First-principles data

Within r²SCAN, Nb3Ru4Mo [P4/mmm] (on the lattice of Nb3W4Mo) is found to have a mean nearest-neighbor separation of 2.729 angstrom and an average distance from the Ru site to its first coordination shell of 2.882 angstrom. Within GGA-PBEsol, Mo2Co3Cu [R-3m] is found to have a mass density of 10.10 g cm⁻³, a mean nearest-neighbor separation of 2.450 angstrom, a lattice parameter a of 4.669 angstrom, a c-axis length of 11.29 angstrom and an average distance from the Mo site to its 16 nearest neighbors of 2.756 angstrom. B11 TiCu ((100)-plane biaxial strain: -2.4%) was studied in GAM (remark: without LO-TO splitting), where its highest phonon wavenumber at q = 0 (without LO–TO splitting) equals 321 1/cm. In experiments on unstrained CuSbS2 (Pnma), the volume is 20.70 Å³/atom (diffraction). Within PET-OMat-S+D3(BJ) (machine-learned potential), chalcostibite copper antimony disulfide [Pnma] ((100)-plane biaxial strain: +2.4%) is found to have a volume per atom of 20.7 A^3/atom. Experimentally, CaCl2 (Pnnm) has a volume of 28.09 Å³/atom (diffraction). Within GGA-PBEsol, cotunnite-type CaCl2 [Pnma] is found to have a volume per atom of 22.3 A^3/atom. Within GGA-PBEsol, Ga3AlAs3N [Pmm2] is found to have a lowest zone-centre optic mode frequency (negative when imaginary) of 66.67 1/cm. Within vdW-DF-cx, Hf3MoN4 [I4/mmm] is found to have a D(E) averaged from about 0.2 eV below to about 0.2 eV above EF of 0.519 states/eV per atom. Within HISS, Mg2Zn4TeSSe4 [C2/m] is found to have a volume per atom of 19.8 A^3/atom. Within GGA-PBEsol, CsKAgSb [P21/m] (remark: doubtful) is found to have a static dielectric constant κ of 12.0. Within PBE0, NaAgGa2S4 [I-42m] is found to have a calculated min. direct gap of 3.099 eV. Within GGA-PBEsol, Pd2AsTe [P-6m2] is found to have a ρ(300 K) of 34.8 uOhm cm. Within r²SCAN+SOC, SrCa3Ag6Ge2 [R3m] is found to have a formation enthalpy of -0.29 eV/atom. LuInO2F2 [Pc] was studied in GGA-PBEsol, where its GH equals 46.38 GPa, its polycrystalline Young's modulus (Hill) equals 124.8 GPa, its highest Γ-point phonon frequency of the simulation cell equals 609.5 1/cm, its ΔE_mix vs. P21/c InOF and P21/c LuOF equals 23.51 meV per atom, its isotropic Poisson ratio (VRH) equals 0.345 and its longitudinal sound velocity vl (polycrystalline) equals 5.057 km s⁻¹. Within HSE, Hg2SiSe3S [P1] is found to have a calculated band gap of 1.68 eV. Sr2Ru4GaGeAs2 [Amm2] was studied in r²SCAN, where its formation enthalpy equals -0.63 eV/atom. MgHg4S4Se [R3m] was studied in PET-OMAD-S (machine-learned potential), where its lowest zone-centre optic mode frequency (negative when imaginary) equals 15.66 1/cm.